Simulation summary

formula & symmetry & system & theory & remark & result & lab value \\
\hline
BaCaHf2O6 & Pmm2 & - & LDA & doubtful & hole effective mass (harmonic mean over directions) 1.647 mₑ & - \\
Al$_3$P$_2$As & P3m1 & uniaxial strain ∥ [0001]: +1% & PBEsol & - & theoretical band gap E$_g$ 1.44 eV & - \\
SnSi5Ge6 & Pm & +5.4% shear strain between [010] and [100] & PBE & - & average distance from each atom to its closest neighbor 2.425 angstrom; minimum first-shell coordination distance d$_{min}$ of Ge 2.385 angstrom; longest Ge–X distance (X = first-shell neighbor) 2.637 angstrom & - \\
C16 Zr$_2$Ni & I4/mcm & ε$_{biax}$ = +1.6% in the (001) plane & PBE & - & V/N 18.7 Å³ per atom & unstrained Zr2Ni (I4/mcm): volume 18.32 Å³/atom (diffraction) \\
Gd$_2$O$_3$ & P$\bar{3}$m1 & cell parameters taken from La$_2$O$_3$ & PBEsol0 & - & magnetization M 2.80 μB/atom & - \\
Li$_2$ThN$_2$ & P$\bar{3}$ & at a pressure of 6 GPa & r2SCAN+rVV10 & - & V/N 12.4 Å³ per atom & Li2ThN2 (P-3) at ambient pressure: volume 13.11 Å³/atom (diffraction) \\
ordered LiTa$_{0.5}$Nb$_{0.5}$O$_3$ & R3 & +2% biaxial strain in (0001), no Poisson relaxation & PBE & doubtful & electron effective mass m* 1.43 mₑ & - \\
BeCo$_3$O$_4$ & P3m1 & cell parameters taken from BeMg$_3$O$_4$ & PBEsol & - & magnetization M 1.08 μB/atom & - \\
CaVSi & P4/nmm & - & PBEsol & - & V/N 19.8 Å³ per atom & - \\
Co & Fm$\bar{3}$m & - & PBE & - & bulk modulus B$_0$ 211 GPa & bulk modulus 187 GPa (fcc) \\
Zr$_2$NiCo$_3$ & R$\bar{3}$m & - & EAM (force field) & - & V/N 13.8 Å³ per atom & - \\
ordered Ge$_{0.25}$Si$_{0.75}$O$_2$ & P3 & - & RPBE & - & theoretical band gap E$_g$ 4.86 eV & - \\
NbO$_2$ & Pbca & - & PBE & - & density of states within about 0.4 eV of the Fermi energy 0.561 states/eV per atom & - \\
BaCrO$_3$ & Pm$\bar{3}$m & cell parameters taken from BaMoO$_3$ & PET-OMat-S (machine-learned potential) & - & bulk modulus B$_0$ 57 GPa & - \\
trigonal Se & - & uniaxial strain ∥ [11$\bar{2}$0]: -1.5% & HSE06@PBE & - & theoretical band gap E$_g$ 0.94 eV & unstrained Se (P3121): band gap 1.8 eV (298 K) \\
NbNiAl2 & I-4m2 & - & WC & - & density of states within about 0.2 eV of the Fermi energy 0.868 states/eV per atom; mean Fermi velocity ⟨v$_F$⟩ 2.861 10⁵ m/s & - \\